Calculated properties

ZnTiN₂ (Pmc2₁), NM calculation | r2SCAN | atomic volume 11.9 A^3/atom
BiCu2InTe4 (I-4) | r²SCAN+rVV10 | atomic volume 31.6 A^3/atom
Ca₃Y₂Sb₄ (P-1) | r2SCAN | atomic volume 30.1 A^3/atom
ReB2-type RuB₂ (P6₃/mmc) | r2SCAN | atomic volume 8.9 A^3/atom [observed: RuB2 (Pmmn): volume 8.97 Å³/atom (diffraction)]
Pt2Au2ZrO5 (P21/m) | r2SCAN | atomic volume 13.4 A^3/atom
Ti₂VAl (Fm-3m), NM calculation | r2SCAN | atomic volume 15.6 A^3/atom
In₂C (P-3) | r2SCAN | atomic volume 22.3 A^3/atom
SrW5Si3 (Pmm2) | r2SCAN | atomic volume 17.8 A^3/atom
CuInSn₂SiN₄ (P2₁/c) | r²SCAN+rVV10 | atomic volume 14.9 A^3/atom
CuO (Pbcm) | r²SCAN+U+rVV10 | atomic volume 9.9 A^3/atom [observed: CuO (C2/c): volume 10.13 Å³/atom (diffraction)]
Ti₂C (R-3m), NM calculation | r2SCAN | atomic volume 13.2 A^3/atom
BiCd2Cl7 (P21) | rev-vdW-DF2 | atomic volume 30.4 A^3/atom
BiSnGeO5 (C2/c) | r²SCAN+rVV10 | atomic volume 14.3 A^3/atom
MnFeGa₂Rh₄O₁₂ (P-6m2) | HSE06 | atomic volume 10.5 A^3/atom
Cu2Ta2Se5 (P312) | r²SCAN+rVV10 | atomic volume 19.9 A^3/atom
Zr₄N₅ (Cmcm) | r2SCAN | atomic volume 12.3 A^3/atom
Y₂Cr₃Sn₅ (Ibam) | r2SCAN | atomic volume 22.9 A^3/atom
NaMn₄FeW₂O₁₂ (P1) | r²SCAN+U | atomic volume 11.4 A^3/atom
CuAlS₂ (C222) | r2SCAN | atomic volume 18.7 A^3/atom [observed: CuAlS2 (I-42d): volume 18.57 Å³/atom (diffraction)]
MnFeGe₂ (Amm2) | r2SCAN | atomic volume 15.5 A^3/atom
AlRuVO5 (P2/c) | r²SCAN+U | atomic volume 9.5 A^3/atom
MgSi (P2₁/m) | r2SCAN | atomic volume 18.9 A^3/atom
CsTe₃I (P2) | r2SCAN | atomic volume 48.1 A^3/atom
Au₃F₈ (P2₁/c) | r²SCAN+rVV10 | atomic volume 14.0 A^3/atom [observed: volume 14.71 Å³/atom (diffraction)]